| crystal | space group | method | compressional wave speed in the polycrystal [km s⁻¹] | polycrystalline shear wave velocity v<sub>s</sub> [km s⁻¹] | elastic Debye temperature [K] | observed |
|---|---|---|---|---|---|---|
| NaY<sub>2</sub>CuSn<sub>2</sub> | #156 | PBEsol, from the elastic constants | 4.41 | 2.60 | 301 | - |
| FeCr(BO<sub>3</sub>)<sub>2</sub> | #148 | r2SCAN+U, from the elastic constants | 9.17 | 5.18 | 819 | - |
| β-RuP4 | P-1 | r2SCAN+rVV10, from the elastic constants | 8.12 | 4.93 | 645 | - |
| Cs2NaInF6 | Fm-3m | r2SCAN, from the elastic constants | 3.77 | 2.11 | 269 | - |
| Ba<sub>2</sub>Cu<sub>2</sub>ThS<sub>5</sub> | #12 | r2SCAN, from the elastic constants | 4.11 | 2.34 | 266 | - |
| GdAl2 | P63/mmc | PBE, from the elastic constants | 5.15 | 3.16 | 378 | GdAl2 (Fd-3m): Debye temperature = 406 K (from elastic constants, from measured elastic constants) |
| K<sub>2</sub>SnAs<sub>2</sub>S<sub>6</sub> | #147 | r2SCAN+rVV10, from the elastic constants | 4.31 | 2.41 | 266 | - |
| Li2Y3CuGe3 | Amm2 | PBEsol, from the elastic constants | 5.20 | 3.17 | 387 | - |
| KAgO2 | Cmcm | r2SCAN+rVV10, from the elastic constants | 3.83 | 2.00 | 203 | - |
| FeAl<sub>2</sub>CrO<sub>6</sub> | #146 | r2SCAN+U, from the elastic constants | 9.37 | 5.27 | 832 | - |
| K<sub>3</sub>Bi<sub>2</sub>O<sub>2</sub>F<sub>5</sub> | #139 | r2SCAN, from the elastic constants | 3.96 | 2.10 | 263 | - |
| Ba2ZnSb2 | Ibam | r2SCAN+rVV10, from the elastic constants | 3.39 | 1.90 | 190 | - |
| CsRbSe | P4/nmm | PBEsol, from the elastic constants | 2.49 | 1.30 | 122 | - |